RbZn₂BO₃Br₂ (space group No. 155), Cl_Br, substitution level 1/8 by HSE06 => calculated maximum bandgap in the neighbourhood of the Fermi energy 5.382 eV, calculated energy gap between occupied and unoccupied states 5.382 eV; vs measured: undoped RbZn2BO3Br2 (R32): optical gap = 5.79 eV (UV absorption edge)
Ga₅AlAs₃Sb₃ (space group No. 8), neutral V_Ga (site 4 of 5), calculated in a cell of 36 atoms by HSE06 => calculated maximum bandgap in the neighbourhood of the Fermi energy 0.783 eV, calculated energy gap between occupied and unoccupied states 0.000 eV
SiGe₂N₄ (space group No. 11), B_Ge (site 2 of 2), substitution level 1/8 by HSE06 => calculated maximum bandgap in the neighbourhood of the Fermi energy 3.610 eV, calculated energy gap between occupied and unoccupied states 0.166 eV, total spin magnetic moment of the cell 1 Bohr magnetons, maximum local spin moment 0.423 Bohr magnetons
ordered In₀.₅Ga₀.₅P₀.₂₅As₀.₇₅ (space group No. 35), Al_In, substitution level 1/8 by B1WC => calculated maximum bandgap in the neighbourhood of the Fermi energy 0.994 eV, calculated energy gap between occupied and unoccupied states 0.994 eV
ordered Ga₀.₆₂₅Al₀.₃₇₅P₀.₂₅As₀.₇₅ (space group No. 6), neutral V_Ga (site 2 of 5), calculated in a cell of 32 atoms by LDA => calculated maximum bandgap in the neighbourhood of the Fermi energy 0.491 eV, calculated energy gap between occupied and unoccupied states 0.000 eV
BaSi4O9 (space group P-6c2), H substituting for O (3-fold site), 1 in 18 by HSE06 => calculated maximum bandgap in the neighbourhood of the Fermi energy 5.204 eV, calculated energy gap between occupied and unoccupied states 0.617 eV, total spin magnetic moment of the cell 1 Bohr magnetons, maximum local spin moment 0.068 Bohr magnetons
TiSn₂PtS₈ (space group No. 164), Bi_Sn, substitution level 1/6 by HSE06+D3(BJ) => calculated maximum bandgap in the neighbourhood of the Fermi energy 0.429 eV, calculated energy gap between occupied and unoccupied states 0.000 eV
CdZn₂S₂Te (space group No. 156) by HSE06 => calculated maximum bandgap in the neighbourhood of the Fermi energy 1.207 eV, calculated energy gap between occupied and unoccupied states 1.207 eV
LaSi₂TaO₈ (space group No. 82) by HSE06 => calculated maximum bandgap in the neighbourhood of the Fermi energy 4.708 eV, calculated energy gap between occupied and unoccupied states 4.708 eV
MgO (magnesia) (space group No. 225), Rh_Mg, substitution level 1/27 by PBEsol => calculated maximum bandgap in the neighbourhood of the Fermi energy 1.319 eV, calculated energy gap between occupied and unoccupied states 0.629 eV; vs measured: undoped MgO (Fm-3m): band gap = 7.8 eV
HfSnO4 (space group Pmmm), Cl substituting for O (next to 1 Hf and 2 Sn), 3.12% Cl by r2SCAN+SOC => calculated maximum bandgap in the neighbourhood of the Fermi energy 2.461 eV, calculated energy gap between occupied and unoccupied states 0.000 eV
ordered Cd₀.₆Zn₀.₄S₀.₈Te₀.₂ (space group No. 44), neutral Zn_Cd (site 1 of 3), calculated in a cell of 30 atoms by M06-HF => calculated maximum bandgap in the neighbourhood of the Fermi energy 6.193 eV, calculated energy gap between occupied and unoccupied states 6.193 eV
CoPSe (cobalt phosphoselenide) (space group No. 29) by MS0 => calculated maximum bandgap in the neighbourhood of the Fermi energy 1.407 eV, calculated energy gap between occupied and unoccupied states 1.407 eV
NaScPb₂O₆ (space group No. 146) by r2SCAN => calculated maximum bandgap in the neighbourhood of the Fermi energy 1.312 eV, calculated energy gap between occupied and unoccupied states 1.312 eV
Cd₄Hg₂S₅Te (space group No. 21), neutral Te_S (site 1 of 3), calculated in a cell of 24 atoms by evGW@r2SCAN => calculated maximum bandgap in the neighbourhood of the Fermi energy 0.814 eV, calculated energy gap between occupied and unoccupied states 0.814 eV
Ag3PO4 (space group P-1), Ge substituting for P, 1 in 4 by HSE06 => calculated maximum bandgap in the neighbourhood of the Fermi energy 1.548 eV, calculated energy gap between occupied and unoccupied states 0.000 eV
zinc-blende Si₀.₅Ge₀.₅ by TASK => calculated maximum bandgap in the neighbourhood of the Fermi energy 1.116 eV, calculated energy gap between occupied and unoccupied states 1.116 eV; vs measured: Si0.5Ge0.5 (alloy, amorphous): optical gap = 1.43 eV (film, hydrogenated a-Si,Ge:H, about 50 at.% Ge, magnetron sputtered, Tauc plot)
Ga₄SnSb₂Te (space group No. 121), Se_Te, substitution level 1/4 by HSEsol => calculated maximum bandgap in the neighbourhood of the Fermi energy 0.723 eV, calculated energy gap between occupied and unoccupied states 0.723 eV
chalcopyrite CuGaSe2 (space group I-42d), Ta substituting for Cu, 1 in 8 by HSE06 => calculated maximum bandgap in the neighbourhood of the Fermi energy 0.819 eV, calculated energy gap between occupied and unoccupied states 0.000 eV, total spin magnetic moment of the cell 0.000 Bohr magnetons, maximum local spin moment 0.000 Bohr magnetons; vs measured: undoped CuGaSe2 (chalcopyrite, I-42d): band gap = 1.68 eV
K₂YBiS₄ (space group No. 10) by HISS => calculated maximum bandgap in the neighbourhood of the Fermi energy 3.092 eV, calculated energy gap between occupied and unoccupied states 3.092 eV
InGaTe2 (space group P3m1) by HSE06+D3 => calculated maximum bandgap in the neighbourhood of the Fermi energy 0.954 eV, calculated energy gap between occupied and unoccupied states 0.954 eV
MgY₂S₄ (space group No. 36) by HSEsol => calculated maximum bandgap in the neighbourhood of the Fermi energy 2.131 eV, calculated energy gap between occupied and unoccupied states 2.131 eV; vs measured: MgY2S4 (monoclinic): band gap = 2.38 eV
Mg2SiO4 (space group I-42d) by HSE06 => calculated maximum bandgap in the neighbourhood of the Fermi energy 6.214 eV, calculated energy gap between occupied and unoccupied states 6.214 eV; vs measured: Mg2SiO4 (forsterite, olivine, Pnma): band gap = 8.8 eV (approximate)
ordered Ge₀.₁₂₅Si₀.₈₇₅ (space group No. 160), neutral Si_Ge (site 1 of 2), calculated in a cell of 48 atoms by DSH => calculated maximum bandgap in the neighbourhood of the Fermi energy 1.102 eV, calculated energy gap between occupied and unoccupied states 1.102 eV